omega-phase Ti | AM05 | K_0 118 GPa [measured: bulk modulus 107 GPa (equation of state from high pressure-temperature diffraction)]
AuScC in No. 186 | PBEsol (remark: without LO-TO splitting) | maximum zone-center phonon frequency (no LO-TO splitting) 445 cm⁻¹
RbO3I in R3m | PBEsol | Voigt–Reuss–Hill shear modulus 18.24 GPa | isotropic Young's modulus in the Voigt–Reuss–Hill (VRH) scheme 44.85 GPa | c11 56.53 GPa | c12 17.66 GPa | c13 15.27 GPa
Al₂PN in No. 115 | PBEsol (remark: doubtful) | DOS near E_F (about ±0.2 eV) 0.097 states/eV per atom
TiNbN₂ in No. 187 | MACE-MPA-0 (machine-learned potential) | Voigt–Reuss–Hill shear modulus 176.2 GPa | isotropic Young's modulus in the Voigt–Reuss–Hill (VRH) scheme 439.4 GPa | c11 561.0 GPa | c12 160.3 GPa | c13 162.3 GPa | c33 512.2 GPa
Li₇NaSe₄ in No. 215 | PBEsol | ΔH_f -1.20 eV per atom
AlN | PBE | direction-averaged hole mass m_h (harmonic mean) 0.657 m0
AlGaO₃ in No. 160, (0001) in-plane biaxial strain of -1% | PBE+D3(BJ) | perpendicular strain ε_⊥ along the (0001) normal 2.077 %